* BaSrTi2O6 (space group Fm-3m): optB86b-vdW unit-cell edge length a 7.907 Å
* orthorhombic SrHfO₃ (space group Pnma): B3LYP unit-cell edge length a 5.850 Å, b-axis length 8.226 Å, cell length c 5.808 Å [measured: a = 5.765, b = 8.134, c = 5.752 Å (powder, neutron diffraction, on the paper's own axes)]
* BiMn2O5 (space group Pbam): HSE06+D3 unit-cell edge length a 7.493 Å, b-axis length 8.486 Å, cell length c 5.699 Å [measured: a = 7.53, b = 8.528, c = 5.754 Å (orthorhombic Pbam, phase P1 (magnetic ground state), 10 K, synchrotron powder XRD, on the paper's own axes)]
* monoclinic PbCrO₄: r2SCAN+D4 unit-cell edge length a 6.847 Å, b-axis length 7.413 Å, cell length c 8.760 Å, angle β between lattice vectors a and c 127.67 ° [measured: b = 7.406 Å (4.5 K, time-of-flight neutron powder diffraction, on the paper's own axes)]
* A15 V3Si (space group Pm-3n): GGA-PBEsol unit-cell edge length a 4.651 Å [measured: a = 4.712 Å]
* calcite-type MnCO₃: PBE+U unit-cell edge length a 4.847 Å, cell length c 15.974 Å [measured: a = 4.74, c = 15.54 Å (rhodochrosite)]
* zinc-blende AlSb: optB88-vdW unit-cell edge length a 6.215 Å [measured: a = 6.136 Å (sphalerite, 298 K)]
* C40 NbSi₂ (space group P6₂22): GGA-PBE unit-cell edge length a 4.813 Å, cell length c 6.612 Å [measured: a = 4.78, c = 6.56 Å (hexagonal)]
* cubic Ba₆Ge₂₅ (space group P4₁32): revPBE+D3 unit-cell edge length a 14.507 Å [measured: a = 14.563 Å (298 K, XRD)]
* alpha-MoSi₂ (space group I4/mmm): optB86b-vdW unit-cell edge length a 3.213 Å, cell length c 7.864 Å [measured: a = 3.2, c = 7.88 Å (tetragonal)]
* TiAl3-type VPt₃: r²SCAN unit-cell edge length a 3.861 Å, cell length c 7.910 Å [measured: a = 3.861, c = 7.824 Å (diffraction)]
* C14 HfMn2 (space group P63/mmc): r²SCAN unit-cell edge length a 5.154 Å, cell length c 8.262 Å [measured: a = 5.007, c = 8.237 Å (MgZn2 type (C14))]